DFT results

Al4TeSe2S [P3m1] (+1.6% uniaxial strain parallel to [1-100]) was studied in r²SCAN+D3(BJ), where its mh* (harmonic average over directions) equals 0.319 mₑ. Mg2SrSb2 [P-3m1] was studied in SevenNet-l3i5 (machine-learned potential), where its volume equals 30.9 A^3/atom. In the lab, it shows a volume of 29.96 Å³/atom (diffraction). Within DFT (PBEsol), InScLa2O6 [Fm-3m] is found to have a theoretical energy band gap of 2.47 eV. Within DFT (PBEsol), NbGaC2 [P6_3mc] is found to have a volume of 13.4 A^3/atom. Ba3HfZr2O9 [Cmmm] (-1% biaxial strain in the (001) plane) was studied in PET-OMAD-S (machine-learned potential), where its strain energy equals 3.297 meV atom⁻¹ and its average in-plane stress (σxx + σyy)/2 (tensile > 0) equals -3.703 GPa. ZnMgO2 [Cm] (Cm-ordered, unlike-pair fraction 54%) was studied in DFT (PBE), where its theoretical energy band gap equals 1.85 eV. Experiment gives ZnMgO2 (alloy, P63mc) a band gap of 4.5 eV (film). Sr2ZnN2 [I4/mmm] (+1% biaxial strain in the (001) plane) was studied in PET-MAD-S 1.6 (machine-learned potential), where its strain energy equals 1.629 meV atom⁻¹ and its average in-plane stress (σxx + σyy)/2 (tensile > 0) equals 1.349 GPa. B1 germanium carbide was studied in r²SCAN+rVV10 (remark: doubtful), where its D(E) averaged from about 0.2 eV below to about 0.2 eV above EF equals 0.404 states/eV per atom. Within SevenNet-0+D3(BJ) (machine-learned potential), ZnO [F-43m] is found to have a Hill shear modulus of 34.21 GPa, an isotropic Young's modulus in the Voigt–Reuss–Hill (VRH) scheme of 94.66 GPa, a single-crystal elastic constant C11 of 155.4 GPa, a single-crystal elastic constant C12 of 125.6 GPa and a single-crystal elastic constant C44 of 59.12 GPa. Measurements on ZnO (P63mc) find a shear modulus of 44.3 GPa and a Young's modulus of 127 GPa. Within PET-OMat-S (machine-learned potential), AlCuMo3Nb3 [Pmm2] is found to have a volume of 16.2 A^3/atom. Within SCAN, GeZrO4 [P-4m2] (at 4 GPa) is found to have a theoretical energy band gap of 1.58 eV. Within DFT (PBE), Cu2CaSrSe4 [P4/mmm] is found to have a ΔHf of -0.94 eV/atom. ZrTaSiPt [Pmmm] (12 GPa) was studied in DFT (PBE), where its D(E) averaged from about 0.2 eV below to about 0.2 eV above EF equals 0.807 states/eV per atom. CuInO2 (copper indium oxide) [P4/mmm] (12 GPa) was studied in revTPSS, where its D(E) averaged from about 0.2 eV below to about 0.2 eV above EF equals 0.260 states/eV per atom and its mean Fermi velocity ⟨vF⟩ equals 6.243 10⁵ m/s. Within PET-OMAD-S (machine-learned potential), Al3In2NAs4 [R3m] is found to have a lowest zone-centre optic mode frequency (negative when imaginary) of -39.84 cm⁻¹. Within DFT (PBE), TiVSi2 [Pmmm] (remark: without LO-TO splitting) is found to have a highest phonon wavenumber at q = 0 (without LO–TO splitting) of 428 cm⁻¹.